With r2SCAN, we obtain for Fe₅Sn (C2/m, monoclinic) a density of 8.40 g/cm³, an energy above competing phases of 35 meV/atom, a cohesive energy of 4.40 eV/atom and a states at Fermi level of 0.47 per eV per atom. With r2SCAN+U, we obtain for Ho₈Cr₇MoO₃₂ (I222, orthorhombic) a density of 6.04 g/cm³ and an energy above competing phases of 14 meV/atom. With r2SCAN, we obtain for a (111) slab of Zr₃As (P4₂/n, tetragonal) a surface energy of 1.8 J/m². Calculations on B1 YN with HSE06 yield a calculated least direct gap of 1.56 eV and a calculated band gap with spin-orbit coupling of 1.07 eV. In the lab, it shows a smallest direct gap of 1.45 eV (powder, optical absorption edge) and a band gap of 1.5 eV. With r2SCAN+rVV10, we obtain for a (110) slab of Pb₆GeO₈ (F4̄3m, cubic) a semilocal electron affinity of 2.86 eV and a semilocal ionisation energy of 5.41 eV. With r2SCAN, we obtain for La₄Os₆O₁₉ (I23, cubic) a formation energy of -2.1 eV per atom. With r2SCAN, we obtain for ScTaO4 (Cmc21) a net magnetic moment of 0.0 μB per atom. With band alignment in G0W0 (on r2SCAN's bands), we obtain for a (100) slab of GaAlP₂ (P4̄m2, tetragonal) an ionisation energy by G0W0 of 6.43 eV, an electron affinity by G0W0 of 3.95 eV, a margin for making hydrogen at pH 7 by G0W0 of 0.08 eV, a margin for making oxygen at pH 7 by G0W0 of 1.18 eV and a limiting margin for splitting neutral water by G0W0 at the most stable face of 0.08 eV.